DFT results

1. LiYbW2O8 (lithium ytterbium tungsten oxide) [P2/c, no. 13]: revPBE lattice constant a 5.039 Å, lattice constant b 6.102 Å, lattice constant c 11.063 Å, cell angle β 114.78 degrees
2. CaI2 [P-3m1]: AM05 (remark: it relaxed far from the starting structure) lattice constant a 4.496 Å, lattice constant c 10.939 Å; vs experiment: a = 4.489, c = 6.974 Å
3. Na2Ti3O7 [P21/m]: DFT-PBE lattice constant a 8.652 Å, lattice constant b 3.812 Å, lattice constant c 9.237 Å, cell angle β 101.69 degrees
4. CsCl-type thallous bromide: AM05 lattice constant a 3.969 Å; vs experiment: a = 3.97 Å (cubic)
5. holmium manganite (HoMnO3) [P6_3cm, no. 185]: rVV10 lattice constant a 6.138 Å, lattice constant c 11.566 Å; vs experiment: a = 6.136, c = 11.42 Å (hexagonal)
6. CeIr2 intermetallic [Fd-3m, no. 227]: revTPSS lattice constant a 7.529 Å; vs experiment: a = 7.571 Å (C15 Cu2Mg type)
7. spinel cadmium chromite [Fd-3m, no. 227]: PBE0 lattice constant a 8.597 Å; vs experiment: a = 8.6 Å (H1_1 (spinel type), diffraction)
8. KV2O4(IO3)3 [Ima2, no. 46]: MS2 lattice constant a 13.780 Å, lattice constant b 10.230 Å, lattice constant c 8.038 Å; vs experiment: a = 14.136, b = 10.201, c = 8.064 Å (293 K, diffraction, on the paper's own axes)
9. D022 VAl3 [I4/mmm]: r2SCAN-L lattice constant a 3.735 Å, lattice constant c 8.217 Å; vs experiment: a = 3.78, c = 8.321 Å (D022)
10. rutile ZnF2 [P42/mnm]: r2SCAN+D4 lattice constant a 4.691 Å, lattice constant c 3.123 Å; vs experiment: a = 4.703, c = 3.134 Å (rutile)
11. BaYb2CuO5 [Pnma]: DFT-PBEsol lattice constant a 11.944 Å, lattice constant b 5.550 Å, lattice constant c 7.073 Å; vs experiment: a = 12.065, b = 5.615, c = 7.057 Å (diffraction, on the paper's own axes)
12. B11 TiAu [P4/nmm, no. 129]: vdW-DF2 lattice constant a 3.422 Å, lattice constant c 6.368 Å; vs experiment: a = 3.33 Å (TiCu type (B11), room-temperature phase)
13. scandium(III) chloride (ScCl3) [R-3, no. 148]: rev-vdW-DF2 lattice constant a 6.349 Å, lattice constant c 17.624 Å; vs experiment: a = 6.378, c = 17.79 Å (293 K, diffraction)
14. rock salt tantalum monocarbide: DFT-r2SCAN lattice constant a 4.462 Å; vs experiment: a = 4.456 Å
15. tetragonal barium tungstate: MS2 lattice constant a 5.633 Å, lattice constant c 12.693 Å; vs experiment: a = 5.65, c = 12.725 Å (tetragonal)
16. beta-pyrochlore RbOs2O6: PBE0 lattice constant a 10.098 Å; vs experiment: a = 10.114 Å (300 K, diffraction)
17. C11b Hf2Cu: BLYP lattice constant a 3.217 Å, lattice constant c 11.315 Å; vs experiment: a = 3.164, c = 11.153 Å (C11b)
18. Ca10Ge16B6O51 [Pba2, no. 32]: DFT-PBEsol lattice constant a 15.095 Å, lattice constant b 26.340 Å, lattice constant c 4.728 Å
19. hexagonal sodium antimonide [P6_3/mmc, no. 194]: OFR2 lattice constant a 5.271 Å, lattice constant c 9.386 Å; vs experiment: a = 5.355, c = 9.496 Å (Na3As type)
20. hetaerolite (zinc manganite): AM05 lattice constant a 5.673 Å, lattice constant c 9.262 Å; vs experiment: a = 5.75, c = 9.17 Å (hetaerolite)
21. K6Yb3P5S20 [C2/c, no. 15]: BLYP lattice constant a 28.297 Å, lattice constant b 13.205 Å, lattice constant c 26.458 Å, cell angle β 118.59 degrees
22. Zr5Ge3 [P63/mcm]: LAK lattice constant a 8.168 Å, lattice constant c 5.694 Å; vs experiment: a = 8.049, c = 5.613 Å (hexagonal Mn5Si3-type, powder, XRD Rietveld refinement)
23. Na2Ga2GeS6 [Fdd2]: revTPSS lattice constant a 12.642 Å, lattice constant b 22.613 Å, lattice constant c 7.402 Å; vs experiment: a = 12.405, b = 22.73, c = 7.274 Å (293 K, diffraction, on the paper's own axes)
24. beta-RuP4 [P-1]: DFT-PBE lattice constant a 4.744 Å, lattice constant b 7.201 Å, lattice constant c 7.579 Å, cell angle α 111.19 degrees, cell angle β 90.37 degrees, cell angle γ 100.43 degrees; vs experiment: a = 4.713 Å (diffraction, on the paper's own axes)
25. cubic boron antimonide: DFT-r2SCAN lattice constant a 5.248 Å
26. B2 HfCo: r2SCAN+rVV10 lattice constant a 3.157 Å; vs experiment: a = 3.165 Å (primitive cubic, powder, mechanically alloyed)
27. Cr3Si-type triniobium aluminide: r2SCAN+D4 lattice constant a 5.174 Å; vs experiment: a = 5.18 Å (A15, metastable, argon jet quenched from 1940 C)
28. BaHo2ZnO5 (barium holmium zinc oxide) [Pnma, no. 62]: PBE+D3 lattice constant a 12.280 Å, lattice constant b 5.689 Å, lattice constant c 7.043 Å; vs experiment: a = 12.342, b = 5.712, c = 7.071 Å (diffraction, on the paper's own axes)
29. HoNiSb [F-43m]: PBE+U lattice constant a 6.353 Å; vs experiment: a = 6.262 Å (MgAgAs type (half-Heusler))
30. monoclinic cupric fluoride: DFT-r2SCAN lattice constant a 3.331 Å, lattice constant b 4.528 Å, lattice constant c 5.303 Å, cell angle β 120.58 degrees; vs experiment: a = 3.294, b = 4.568, c = 5.358 Å (4.2 K, neutron powder diffraction, on the paper's own axes)
31. bunsenite (nickel monoxide): MS2 lattice constant a 4.162 Å; vs experiment: a = 4.18 Å
32. tetragonal rutile stannic oxide: DFT-PBE lattice constant a 4.828 Å, lattice constant c 3.238 Å; vs experiment: a = 4.72, c = 3.18 Å (powder, room-temperature XRD)